Simulation summary

When SnWO₅ (space group Pm, No. 6) (+1.5% equibiaxial strain in (001)) is calculated with HSE06@PBE, the theoretical electronic band gap is 2.06 eV. Experiment gives MgGeN2 (Pna21) a density of 4.41 g/cm³ (X-ray density, X-ray powder diffraction). We ran PBEsol on magnesium germanium nitride (MgGeN₂) (space group P3m1, No. 156) and found that its a is 3.209 Å, its c lattice constant is 5.369 Å, its crystal density is 4.333 g/cm3 and its ⟨d_NN⟩ is 1.875 Å. When Mo₃NbS₅Se₃ (space group P3m1, No. 156) is calculated with optB88-vdW, the formation energy is -0.94 eV/atom. When CsCu2Br3 (Cmcm) is measured, the optical gap is 3.89 eV (powder, photoluminescence excitation peak at room temperature). We ran HSE03 on CsCu2Br3 (space group Cmcm) and found that its theoretical electronic band gap is 3.19 eV.